Simulation summary

formula & space group & case & method & remark & phonon-limited basal-plane resistivity at room temperature [μΩ·cm] & phonon-limited electrical resistivity ρ_c at room temperature [μΩ·cm] & electron-phonon coupling constant λ & electronic mean free path ℓ at room temperature [nm] & experiment \\
\hline
211 MAX phase vanadium aluminum carbide & - & - & DFT (r2SCAN) & - & 14.12 & 62.04 & 0.361 & 6.835 & resistivity 80 μΩ cm (polycrystal, 295 K, four-probe), resistivity 25 μΩ cm (300 K) \\
Sr4Ag2N & No. 139 & - & DFT (r2SCAN) & - & 28.08 & 41.13 & 0.200 & 11.93 & - \\
VTaNb & No. 107 & - & DFT (r2SCAN) & - & 29.85 & 46.65 & 1.513 & 1.647 & - \\
V4Cu2CN & No. 164 & - & DFT (r2SCAN) & - & 67.25 & 42.95 & 0.785 & 2.101 & - \\
CaPtSiN & P4/nmm & - & DFT (r2SCAN) & - & 29.12 & 53.97 & 0.395 & 8.592 & - \\
AuCu3 & No. 194 & on the lattice of PdCu3 & DFT-PBEsol & - & 3.914 & 2.209 & 0.159 & 29.79 & unstrained AuCu3 (Pm-3m): resistivity 2.9 μΩ cm (298 K, ordered, phonon part only), resistivity 4.27 μΩ cm (293 K, atomically ordered); unstrained AuCu3 (ordered, Pm-3m): electron–phonon coupling constant 0.13 (4.2 K, ordered (annealed) alloy, point-contact lambda derived from spectra, point-contact spectroscopy) \\
Si4C3Ge & No. 215 & +3% biaxial strain in the (001) plane, other dimensions held & DFT-PBEsol & doubtful & 45.15 & 50.00 & 0.199 & 14.61 & - \\
Mg3Cu4Al & No. 123 & on the lattice of Mg3Rh4Al & DFT (r2SCAN) & - & 4.978 & 6.172 & 0.270 & 20.11 & - \\